First-principles data

We ran PBEsol on KMnAs [P4/nmm] and found that its cell volume per atom is 23.3 Å³/atom. When LiBiSe3 [R-3c] is calculated with SevenNet-l3i5 (machine-learned potential) (remark: doubtful: it relaxed to a cell whose proportions differ from the given one's by over 8%), the cell volume per atom is 26.5 Å³/atom. When MnCs₂Ge₃O₉ [#176] is calculated with PBE+U, the cell volume per atom is 15.7 Å³/atom. When CrTa₂N₃ [#187] (external pressure of 4 GPa) is calculated with r2SCAN (remark: doubtful), the cell volume per atom is 9.9 Å³/atom. When ordered Ta₀.₂₅Nb₀.₇₅P [#5] (uniaxially strained by +1% along [100]) is calculated with PBEsol, the cell volume per atom is 15.6 Å³/atom. We ran PET-MAD-S 1.6+D3(BJ) (machine-learned potential) on CrO₃ [#40] and found that its cell volume per atom is 13.9 Å³/atom. When it is measured, the volume is 14.71 Å³/atom (diffraction). We ran PBE+D3 on Al₂InSb₃ [#156] (uniaxially strained by -0.5% along [0001]) and found that its cell volume per atom is 31.7 Å³/atom. We ran r2SCAN on WNiSrBaO₆ [#216] and found that its cell volume per atom is 12.7 Å³/atom. We ran r2SCAN on InBPSb [R3m] and found that its cell volume per atom is 21.9 Å³/atom. We ran PET-OMat-S (machine-learned potential) on RuNbN₂ [#174] (external pressure of 3 GPa) and found that its cell volume per atom is 11.1 Å³/atom. We ran SevenNet-0 (machine-learned potential) on Cs₄AsF [#166] (remark: doubtful: it relaxed to a cell whose proportions differ from the given one's by over 8%) and found that its cell volume per atom is 39.5 Å³/atom. We ran PBEsol on In₂Co₃P₂ [#166] and found that its cell volume per atom is 15.0 Å³/atom. When LaAs [F-43m] is calculated with LDA, the cell volume per atom is 37.0 Å³/atom. Experimentally, LaAs (Fm-3m) has a volume of 29.09 Å³/atom (diffraction). When CuRuTaTi [#99] is calculated with PBEsol, the cell volume per atom is 14.5 Å³/atom. When ZnMgCaN₂ [#13] is calculated with MACE-MPA-0 (machine-learned potential), the cell volume per atom is 12.9 Å³/atom. When Nb2CN [C2/m] is calculated with r2SCAN, the cell volume per atom is 11.0 Å³/atom. When ordered InP₀.₅As₀.₅ [#115] is calculated with PBE, the cell volume per atom is 28.0 Å³/atom. When BaZnAsF [P4/nmm] is calculated with r2SCAN, the cell volume per atom is 21.4 Å³/atom. We ran PBEsol on Au₂Mn [#139] ((001) plane strained biaxially by -1.5%) and found that its cell volume per atom is 16.1 Å³/atom. We ran PBE on GeSi₂N₄ [#9] and found that its cell volume per atom is 10.3 Å³/atom. When ordered Sn₀.₅Si₀.₅O₂ [#113] is calculated with PBEsol, the cell volume per atom is 9.9 Å³/atom. We ran GFN1-xTB (tight binding) on AlB₃N₄ [#25] (remark: doubtful: it relaxed to a cell whose proportions differ from the given one's by over 8%) and found that its cell volume per atom is 11.5 Å³/atom. We ran PET-OMat-S (machine-learned potential) on RuPt [P-6m2] (-3% biaxial strain in the (11-20) plane) and found that its cell volume per atom is 14.4 Å³/atom. When L12 Pt3Ag [Pm-3m] (+1% biaxial strain in the (110) plane) is calculated with EAM (force field), the cell volume per atom is 15.2 Å³/atom. Experimentally, unstrained Pt3Ag (Pm-3m) has a volume of 14.83 Å³/atom (diffraction).